Simulation summary

tetragonal InNiZrLi (P4/nmm, no. 129) | MACE-MPA-0 (machine-learned potential) | average volume per atom 17 Å^3/atom
tetragonal CoIrLu2 (P4/mmm, no. 123), at a pressure of 5 GPa | vdW-DF-cx | Fermi-surface average of vF 4.331 10⁵ m/s | near-EF spin polarization 27.79 % | largest local spin magnetic moment μ_spin 0.430 μ_B
orthorhombic SnGa4Sb2Te (Fmm2, no. 42), (001) in-plane biaxial strain of +2.4% | r2SCAN meta-GGA | calculated Eg 0.0 eV
tetragonal BiSnCu (I4mm, no. 107) | DFT-LDA | lowest zone-center optical phonon frequency (negative if imaginary) 24.90 1/cm
hexagonal AlGa5Ba5 (P-6m2, no. 187) | N12 | average DOS within approximately ±0.4 eV of the Fermi level 0.627 states/eV per atom
rhombohedral Cu4BaP2 (R-3m, no. 166) | r2SCAN meta-GGA | a 4.062 Å | unit-cell parameter c 24.43 Å | mass density 6.471 g/cm³ | average nearest-neighbour interatomic distance 2.475 Å | shortest center-to-vertex distance in the P coordination polyhedron 2.333 Å | largest P–ligand distance in the first coordination shell 2.665 Å
CsZn2I5 (C2) | DFT (PBEsol) (remark: without LO-TO splitting) | top zone-centre optical mode 208 1/cm
Sr3V2O8 (R-3m) | HSE06 hybrid DFT | average volume per atom 14 Å^3/atom [measured: volume = 14.10 Å³/atom (diffraction)]
cubic PtLi2Cl6 (Fm-3m, no. 225) | DFT (PBEsol) | average electron effective mass 0.51 m0
CrMnF6 (R-3), on the lattice of CrNiF6 | r2SCAN meta-GGA | average DOS within approximately ±0.2 eV of the Fermi level 0.520 states/eV per atom | near-EF spin polarization 100 % | largest local spin magnetic moment μ_spin 3.476 μ_B
orthorhombic CuAlBaTe2Se (Cmc21, no. 36) | DFT (PBEsol) | ΔEf -0.8 eV atom⁻¹
monoclinic CuAsN2 (C2, no. 5) | HSE06 hybrid DFT | calculated Eg 0.0 eV
monoclinic AlGaAsSb (P2/m, no. 10) | PET-OMAD-S (machine-learned potential) | lowest zone-center optical phonon frequency (negative if imaginary) 31.95 1/cm
cubic TaN | r2SCAN meta-GGA | average DOS within approximately ±0.2 eV of the Fermi level 0.399 states/eV per atom | Fermi-surface average of vF 10.17 10⁵ m/s
tetragonal AgRaSF (P4/nmm, no. 129) | HSE06 hybrid DFT | average volume per atom 22 Å^3/atom
CuCN2 (R-3m) | PBEsol+DMFT | largest local d moment surviving at long times in the paramagnet 0.032 μ_B | instantaneous d-shell moment (maximum over sites) 0.496 μ_B | quasiparticle mass enhancement factor m*/mb 1.024
hexagonal Ni3Hf4 (P6/mmm, no. 191), cell parameters taken from Ta4Ni3 | r2SCAN meta-GGA | elastic stiffness c33 398.1 GPa | elastic stiffness c44 61.94 GPa | Voigt-Reuss-Hill Poisson ratio ν_VRH 0.324 | polycrystalline longitudinal elastic wave velocity vl 4.924 km s⁻¹ | polycrystalline transverse sound velocity 2.515 km s⁻¹ | Debye temperature (elastic) 343.5 K
trigonal TiSc2Sr3O9 (P-3m1, no. 164) | DFT (PBEsol) | calculated Eg 0.0 eV
FeMn2S4 (C2/m) | DFT (PBEsol) | net magnetic moment μ 0.3 μB per atom
C16H4Cl4N4 (P-1), at 1.5 GPa | DD-PBE0 | calculated smallest valence-to-conduction band gap at the same k-point 2.830 eV
Hg3Ag (Pmm2) | DFT (PBEsol) | lowest zone-center optical phonon frequency (negative if imaginary) 25.13 1/cm
MgWMn2B4 (Pmmm) | HISS | calculated Eg 0.0 eV
LaCuSb2O7Cl (P4/mmm), at 12 GPa | WC | near-EF spin polarization -10.92 % | largest local spin magnetic moment μ_spin 0.312 μ_B
rhombohedral Pt3MnO8 (R-3m, no. 166) | LDA+U | largest local spin magnetic moment μ_spin 3.259 μ_B
trigonal Zn2BaAs2 (P-3m1, no. 164), (0001) in-plane biaxial strain of +1% | DFT-LDA | average volume per atom 23 Å^3/atom [measured: unstrained Zn2BaAs2 (Pnma): volume = 23.19 Å³/atom (diffraction)]
cubic Au4GeSb3 (Pm-3m, no. 221) | PET-OMAD-S (machine-learned potential) | average volume per atom 22 Å^3/atom
orthorhombic ScGe2 (Cmcm, no. 63), (001) in-plane biaxial strain of -0.8% | HSE06 hybrid DFT | average DOS within approximately ±0.2 eV of the Fermi level 0.302 states/eV per atom | E_strained − E_unstrained 1.156 meV per atom | average in-plane stress (σxx + σyy)/2 (tensile > 0) -1.433 GPa
tetragonal ReNCl (P4/nmm, no. 129) | DFT (PBEsol) | net magnetic moment μ 0.1 μB per atom
SrCaPd2CuGe3 (P1), -1% uniaxial strain along [001] | r2SCAN meta-GGA | average DOS within approximately ±0.4 eV of the Fermi level 0.495 states/eV per atom | E_strained − E_unstrained 0.312 meV per atom | applied uniaxial stress (σ > 0 for tension) -0.549 GPa
orthorhombic GaAlPd2Mg6 (Pmm2, no. 25), uniaxial [010] strain of -1% | DFT (PBEsol) | average DOS within approximately ±0.2 eV of the Fermi level 0.368 states/eV per atom | applied uniaxial stress (σ > 0 for tension) -0.726 GPa
monoclinic HfCs2O3 (P21/c, no. 14) | r2SCAN meta-GGA | lowest zone-center optical phonon frequency (negative if imaginary) 16.38 1/cm
hexagonal CaAs (P-62m, no. 189) | MS-PBEl | ΔEf -1.1 eV atom⁻¹